Calculated properties

Calculations on Ba1 Cd3 O4 (Cmmm) with DFT-r2SCAN yield a density of states within about 0.2 eV of the Fermi energy of 0.075 states/eV per atom. With DFT-r2SCAN, we obtain for Cd1 Sn5 Te6 (C2/m) (+1% biaxial strain parallel to (001)) an average volume per atom of 32 Å³/atom. With optPBE-vdW, we obtain for Ge5 O12 Si1 (Cm) (under 1.5 GPa) a calculated energy gap of 3.6 eV. Calculations on Co4 Mo2 Ta1 Zr1 (P-4m2) with PET-OMat-S (machine-learned potential) yield a polycrystalline shear modulus in the Voigt-Reuss-Hill approximation of 52.84 GPa, a modulus of elasticity (Hill average) of 144.0 GPa, a stiffness matrix element C11 of 263.3 GPa, a stiffness matrix element C12 of 111.0 GPa, a stiffness matrix element C13 of 153.0 GPa and a stiffness matrix element C33 of 208.6 GPa. In the lab, Ar (Fm-3m) shows a density of 1.65 g/cm³ (solid, solid) and a = 5.32 Å (fcc). Calculations on face-centered cubic Ar with HSE06+D3 yield a ρ_calc of 1.550 g/cc, an average nearest-neighbor distance ⟨dNN⟩ of 3.926 Å, an a of 5.552 Å and a mean bond length between the Ar site and its 12 nearest neighbours of 3.926 Å. Calculations on Ca4 N4 Ti1 (P-1) (uniaxial ε_[001] = -3%, ε⊥ = 0) with DFT-PBEsol yield a calculated energy gap of 1.6 eV. With B3LYP, we obtain for SnGe3Te4 (Pmmm) (at 1 GPa) a calculated energy gap of 0.5 eV. With DFT-r2SCAN, we obtain for ordered SrHf0.5Ti0.5Se3 (P4mm) (under 0.5 GPa) an average volume per atom of 27 Å³/atom. With optB86b-vdW, we obtain for Ga4 In1 Li1 Se8 (P-42m) a calculated energy gap of 0.8 eV. With DFT-HSE06, we obtain for In2 O5 Sr3 Te1 (P4/mmm) an average volume per atom of 18 Å³/atom. With DFT-PBEsol, we obtain for Co1 Cs1 O4 Rb2 (I-4m2) a harmonic mean of the directional hole effective masses of 1.924 mₑ. With vdW-DF3-opt2, we obtain for B4 Mo1 Ti3 (R-3m) a density of states within about 0.2 eV of the Fermi energy of 0.413 states/eV per atom. Calculations on La1 Rh1 Si2 Tl4 (P4/mmm) with PET-MAD-S 1.6 (machine-learned potential) (remark: doubtful: it relaxed to a cell whose proportions differ from the given one's by over 8%) yield a stiffness matrix element C44 of 15.83 GPa and a VRH Poisson's ratio of 0.362. Calculations on Be1 Te7 Zn6 (R3) with DFT-PBEsol yield a stiffness matrix element C13 of 29.10 GPa, a stiffness matrix element C33 of 98.66 GPa, a stiffness matrix element C44 of 23.10 GPa, a VRH Poisson's ratio of 0.285, a polycrystalline longitudinal sound velocity of 3.908 km/s and a vt (polycrystal) of 2.144 km/s. Calculations on Pt12Ag3Sn (P4/mmm) with optB88-vdW yield a density of states within about 0.4 eV of the Fermi energy of 0.801 states/eV per atom. Calculations on Fr4ZnP2 (R-3m) with DFT-PBEsol (remark: without LO-TO splitting) yield a maximum zone-center phonon frequency (no LO-TO splitting) of 405 1/cm. With DFT-r2SCAN, we obtain for Al1 Au2 In1 Y1 (P4/nmm) a ρ_calc of 9.772 g/cc, an average nearest-neighbor distance ⟨dNN⟩ of 2.760 Å, an a of 4.283 Å, a unit-cell parameter c of 11.57 Å and a mean bond length between the In site and its 5 nearest neighbours of 2.727 Å. Calculations on Pb2 Te3 (P1) with DFT-r2SCAN yield a harmonic mean of the directional hole effective masses of 0.366 mₑ. Calculations on Ce1 Li3 Sb2 (P-3m1) (+2.4% [11-20]/[1-100] shear strain) with DFT-PBEsol yield a net magnetization of 0.2 μB/atom. Calculations on Al6 Ga2 Mn1 (P-62c) with DFT-PBEsol yield a formation energy of 0.0 eV/atom. In the lab, C6H3F3 (C2/c) at ambient pressure shows a volume of 11.65 Å³/atom (233 K, diffraction). With rVV10, we obtain for C6H3F3 (C2/c) (under 1.5 GPa) an average volume per atom of 10 Å³/atom. Calculations on Ag1 Au5 In4 Sb4 (P-1) (+0.5% biaxial strain parallel to (100)) with DFT-r2SCAN yield a calculated energy gap of 0.0 eV. Calculations on Hg1 Pb1 Se3 Zn1 (P3m1) with B3LYP yield a calculated energy gap of 1.6 eV. Calculations on Al2 Ga1 Hf2 W1 (C2/m) (+4.5% [001]/[010] shear strain) with DFT-r2SCAN yield an average nearest-neighbor distance ⟨dNN⟩ of 2.742 Å, a minimum first-shell distance around W of 2.623 Å and a distance from tungsten to the furthest atom in its first coordination sphere of 2.684 Å. With DFT (LDA), we obtain for Ba2MgSeO6 (Fm-3m) (-1.2% biaxial strain in the (001) plane) a strain energy of 2.742 meV per atom and a mean in-plane stress (negative in compression) of -2.931 GPa. Measurements on C7H6N2 (P21) at ambient pressure find a volume of 9.55 Å³/atom (110 K, diffraction). Calculations on C7H6N2 (P2_1) (under 1.5 GPa) with r2SCAN+D3(BJ) yield an average volume per atom of 8 Å³/atom. Calculations on Ge1 Mn1 Se4 (C2/m) (↑↓↑↓ spin stacking of (110) planes) with rVV10 yield a density of states within about 0.4 eV of the Fermi energy of 0.497 states/eV per atom, a largest on-site spin moment of 2.679 Bohr magnetons and an E − EFM (FM-initialized reference) of 78.94 meV per Mn atom. Calculations on Cd2 Nb2 O7 (C2/m) with SCAN yield a calculated smallest direct gap of 3.774 eV. With DFT-PBEsol, we obtain for Al2 Mn1 O6 Pb1 (R3) (remark: not the ground state) a bulk modulus of 177 GPa. With r2SCAN+rVV10, we obtain for Au1 In1 Pd1 (I4mm) a density of states within about 0.2 eV of the Fermi energy of 0.338 states/eV per atom and a mean magnitude of the group velocity on the Fermi surface of 11.05 10⁵ m/s. Calculations on Al1 B5 N3 Sb3 (Amm2) with rev-vdW-DF2 yield a formation energy of 0.2 eV/atom. Calculations on CrNi6Sb (P4/mmm) (+1.6% uniaxial strain along [110], other dimensions held) with DFT-PBEsol yield an average nearest-neighbor distance ⟨dNN⟩ of 2.488 Å, a minimum first-shell distance around Sb of 2.546 Å and a distance from antimony to the furthest atom in its first coordination sphere of 2.625 Å.